formula, symmetry, case, measured, theory, remark, result
D1a MoNi4, -, (001) in-plane biaxial strain of +3%, "unstrained MoNi4 (I4/m): band gap 0 eV (metallic, no gap)", HISS, -, calculated band gap 0.0 eV
MgScCu2, P6_3/mmc, -, -, HSE06, -, electronic DOS in a window of about ±0.2 eV centered on the Fermi energy 0.597 states/eV per atom
ZrCu2Sn, Fm-3m, -, -, PBEsol, -, elastic stiffness c44 45.98 GPa; Poisson's ratio from the Hill-averaged bulk and shear moduli 0.385; polycrystalline longitudinal sound velocity 4.468 km s⁻¹; shear sound speed (polycrystalline) 1.930 km s⁻¹; θD from elastic constants 256.8 K
In2Ga3P4Sb, Cm, -, -, HSEsol, -, conduction-band effective mass 0.10 m_0
MgZn2Te3, Cmc2_1, -, -, r2SCAN-L, -, calculated band gap 2.1 eV
VMo2P3, R32, -, -, PBEsol, -, ΔEf -0.8 eV atom⁻¹
Ti4IrAg, P4/mmm, -, -, vdW-DF3-opt2, -, electronic DOS in a window of about ±0.2 eV centered on the Fermi energy 0.540 states/eV per atom
GaAl2N3, P6_3mc, under 12 GPa, -, r2SCAN, -, volume strain εV -5.082 %
MoRu2, P6_3/mmc, -, -, PBEsol, -, ab-plane electron-phonon resistivity at room temperature 14.31 μΩ cm; phonon resistivity ρph parallel to c at room temperature 17.70 μΩ cm; λ 0.675; 300 K electron mean free path 4.866 nm
In4GaAs3Sb2, R3m, "(11-20) plane strained biaxially by +1.5%, remaining dimensions unchanged", -, PET-OMAD-S (machine-learned potential), without LO-TO splitting, highest-frequency Γ mode without LO–TO splitting 210 cm^-1
InAl4NAs4, R3m, on the lattice of InGa4NAs4, -, r2SCAN, without LO-TO splitting, highest-frequency Γ mode without LO–TO splitting 701 cm^-1
Ba2C2Te, C2/m, -, -, WC, -, conduction-band effective mass 0.46 m_0
Ca2Pd2Ag, C2/m, -, -, optPBE-vdW, -, atomic volume 22 Å³/atom
KZn2AlO4, I-42m, -, -, PBEsol, -, isotropic shear modulus μ (Hill approximation) 42.32 GPa; modulus of elasticity (Hill average) 112.2 GPa; elastic stiffness c11 212.1 GPa; elastic stiffness c12 107.4 GPa; elastic stiffness c13 93.35 GPa
Zn2SnSiO6, R3, "(11-20) plane strained biaxially by +3.6%, remaining dimensions unchanged", -, HSE06, -, calculated Eg (direct) 3.223 eV
ReB2-type RuB2, -, "[0001] axis strained by +2%, remaining dimensions unchanged", -, PET-OMAD-S (machine-learned potential), -, frequency of the lowest Γ-point optical mode (negative values denote imaginary frequencies) 178.5 cm^-1
Al4GeHfO10, Amm2, under 2.5 GPa, -, PET-MAD-S 1.6 (machine-learned potential), without LO-TO splitting, highest-frequency Γ mode without LO–TO splitting 901 cm^-1
CaGaAlSe4, Cmcm, -, -, PBEsol, doubtful, direction-averaged hole mass mh (harmonic mean) 1.127 m_0
Ti3TaIn2, P4/mmm, -, -, HSE06, -, ΔEf -0.2 eV atom⁻¹
Hf2Se4Br3Cl, P1, -, -, HSE06+D3(BJ), -, direction-averaged hole mass mh (harmonic mean) 1.470 m_0; maximum phonon frequency at Γ (simulation cell) 329.3 cm^-1; mixing energy relative to HfSe2Cl2 and HfSe2Br2 in the P-1 structure 2.682 meV atom⁻¹
Hf2ZrS3Te3, P3m1, -, -, HSE06, -, calculated band gap 0.0 eV
CdAg, R-3m, -, -, r2SCAN+D3(BJ)-ATM+SOC, doubtful, average band velocity magnitude at EF 13.50 10⁵ m/s
Cu2VTe2S2, Cmm2, -, -, PET-MAD-S 1.6 (machine-learned potential), doubtful: it includes the strain energy of another functional's geometry, ΔEf -0.5 eV atom⁻¹
TaNi, P4/nmm, (001) in-plane biaxial strain of +0.75%, -, r2SCAN, -, electronic DOS in a window of about ±0.2 eV centered on the Fermi energy 0.516 states/eV per atom; average band velocity magnitude at EF 4.627 10⁵ m/s; E(ε) − E(0) 1.521 meV atom⁻¹; mean in-plane stress (negative in compression) 2.296 GPa